DFT results

We ran RPA@r²SCAN on NiAs-type MgTe in P63/mmc and found that its energy of formation is -1.07 eV per atom. In the lab, MgTe (P63mc) shows a formation enthalpy of -208 kJ/mol, or -1.08 eV/atom (powder, tabulated experimental enthalpy). When GaScN2 in Cm is calculated with r2SCAN, the energy of formation is -1.22 eV per atom. We ran HSE06+D3(BJ) on HfSnPtSe6 in R3 and found that its energy of formation is -0.74 eV per atom. We ran HSE06 on WRb3O3F3 in R3 and found that its energy of formation is -2.57 eV per atom. We ran r2SCAN on Hg4AsP7 in P1 and found that its energy of formation is 0.00 eV per atom. We ran PET-OMat-S (machine-learned potential) on GaSc3YN5 in R3m and found that its energy of formation is -1.50 eV per atom. We ran MACE-MPA-0 (machine-learned potential) on RuHfK2O6 in Fm-3m and found that its energy of formation is -2.09 eV per atom. We ran HSE06 on Cu2ZrYGe2 in P-6m2 and found that its energy of formation is -0.68 eV per atom. We ran r²SCAN+SOC on MgSc2Zn in P4mm and found that its energy of formation is -0.15 eV per atom. We ran LDA on Al2CuPtTi2 in P-6m2 (remark: doubtful: it includes the strain energy of another functional's geometry) and found that its energy of formation is -0.62 eV per atom. When Ga2BNSb2 in Imm2 is calculated with r2SCAN, the energy of formation is 0.14 eV per atom. We ran optB88-vdW on PtGe in P4/nmm and found that its energy of formation is -0.29 eV per atom. In experiments on PtGe (Pnma), the formation enthalpy is -91 kJ/mol (by direct synthesis calorimetry). When ZnCdMg2S4 in P-4m2 is calculated with HSE06 (remark: doubtful: it includes the strain energy of another functional's geometry), the energy of formation is -1.22 eV per atom. We ran LDA on Mg3BeS4 in P-43m and found that its energy of formation is -1.39 eV per atom. When AlGa2InAs4 in C2/m is calculated with r2SCAN, the energy of formation is -0.07 eV per atom. We ran OFR2 on AuPt2Ba3As3 in R32 and found that its energy of formation is -1.05 eV per atom. We ran PBEsol on SnLa2MgO6 in R-3 and found that its energy of formation is -2.91 eV per atom. We ran PBEsol on Ga7P3As3Sb in R3m and found that its energy of formation is -0.29 eV per atom. We ran LDA on YSc5N6 in P-3m1 (remark: doubtful: it includes the strain energy of another functional's geometry) and found that its energy of formation is -2.26 eV per atom. We ran HSE06 on Cu3SbTe4 in I-42m (remark: doubtful: it includes the strain energy of another functional's geometry) and found that its energy of formation is -0.16 eV per atom. We ran r2SCAN on Rh3MgB in Pm-3m and found that its energy of formation is -0.41 eV per atom. When AgPtTi4 in P4/mmm is calculated with LDA (remark: doubtful: it includes the strain energy of another functional's geometry), the energy of formation is -0.36 eV per atom. We ran r2SCAN on SnLi2GeS4 in Cm and found that its energy of formation is -0.90 eV per atom. We ran PET-MAD-S 1.6+D3(BJ) (machine-learned potential) on La4Ge2Br3Cl in Cm and found that its energy of formation is -1.90 eV per atom.